Calculated properties

Compound, Space group, System, experimental value, Method, Remark, Result
CsRbSn2I5Br, Pmc21, -, -, r2SCAN+rVV10, -, theoretical minimum direct band gap 0.99 eV
defect chalcopyrite Ga2ZnS4, -, -, density 3.8 g/cm³ (thiogallate), r²SCAN, -, volumetric mass density 3.77 g cm⁻³; ΔE vs. competing phases -30 meV/atom
MgLiNaGeSe4 (001) surface, I-4, -, -, r2SCAN+rVV10, -, surface energy per unit area 0.6 J/m²
PtSnS4, P-3m1, (0001) surface, -, r2SCAN+rVV10, -, surface energy per unit area 0.2 J/m²
K3AgMg4(PO4)4·4H2O, P1, -, -, r²SCAN, -, bulk modulus K 47 GPa
AlFe3Zr2, R-3m, -, -, r²SCAN, -, E_form -0.3 eV atom⁻¹
AlAgTa, P2/m, -, -, r²SCAN, -, net magnetization 0.0 μB per atom
Sr2PtO2H2S2, C2/m, -, -, r²SCAN, -, volume 18 A^3/atom
Ca2BaLi4Si2N6, C2/m, -, -, r²SCAN, -, volumetric mass density 3.62 g cm⁻³; ΔE vs. competing phases 10 meV/atom; cohesive energy per atom 4.47 eV atom⁻¹
InGaSbAs, Pca21, -, -, HSE, -, theoretical electronic band gap 0.5 eV
Fe2B3, P63/mmc, -, -, r²SCAN, -, volumetric mass density 6.18 g cm⁻³; ΔE vs. competing phases 170 meV/atom; total DOS at the Fermi energy 0.26 per eV per atom
Ta15PdAg16O47F (110) surface, P1, -, -, r²SCAN, may be polar, surface energy per unit area 1.1 J/m²
Al4W30BaGe2B32, Cmmm, -, -, r²SCAN, -, volume 11 A^3/atom
Mg27Te16Se7S4, F-43m, -, -, r2SCAN+rVV10, -, volumetric mass density 3.51 g cm⁻³; ΔE vs. competing phases 50 meV/atom; cohesive energy per atom 3.42 eV atom⁻¹
PtTe6 (40-41) surface, R-3, -, -, r2SCAN+rVV10, -, electron work function 4.9 eV
NbTiO4, Pc, -, -, SCAN, -, volume 10 A^3/atom
Au2Mo3N2, P63/mmc, -, -, r²SCAN, -, E_form -0.2 eV atom⁻¹
Ba3P2O8, R-3m, -, "volume 14.63 Å³/atom (300 K, diffraction)", r²SCAN, -, volume 15 A^3/atom
SnMg25Se27, Cm, -, -, HSE, -, theoretical electronic band gap 1.6 eV
Li4K2O3, I4/mmm, -, -, optB86b-vdW, -, net magnetization 0.0 μB per atom
RuTh3BaS3, P4/mmm, -, -, r2SCAN+rVV10, -, net magnetization 0.0 μB per atom
Na2Sc6Hf3N6, P63/mmc, (0001) surface, -, r2SCAN+rVV10, -, surface energy per unit area 0.5 J/m²
Re2NbN2, P63/mmc, -, -, r²SCAN, -, net magnetization 0.0 μB per atom
W3Al2Li2TeO16, Cmm2, -, -, DD-r2SCANH with spin-orbit coupling, -, theoretical electronic band gap 3.8 eV
orthorhombic ZnSiN2, -, -, -, HSE, -, E_form -0.9 eV atom⁻¹
Maddrell's salt (NaPO3), -, -, -, r²SCAN, -, rigidity modulus 28 GPa; elastic modulus 69 GPa
Hf3Ta2Si3, P63/mcm, -, -, r²SCAN, -, E_form -0.8 eV atom⁻¹
RuCaGe3 (110) surface, Pm-3n, -, -, r²SCAN, -, surface energy per unit area 1.1 J/m²
ReZn4N5, Cc, -, -, HSE, -, theoretical minimum direct band gap 2.78 eV; volumetric mass density 6.95 g cm⁻³
Ga10ZnPdTi4, Immm, -, -, r²SCAN, -, volumetric mass density 7.31 g cm⁻³; ΔE vs. competing phases -5 meV/atom; cohesive energy per atom 3.76 eV atom⁻¹; total DOS at the Fermi energy 0.31 per eV per atom
HfTiMo, P3m1, -, -, r²SCAN, -, bulk modulus K 145 GPa
Rb2In3Re5O20, C2, -, -, r²SCAN, -, fractional area of the dominant set of symmetry-equivalent faces on the Wulff polyhedron 34 %; Wulff shape flatness 1.03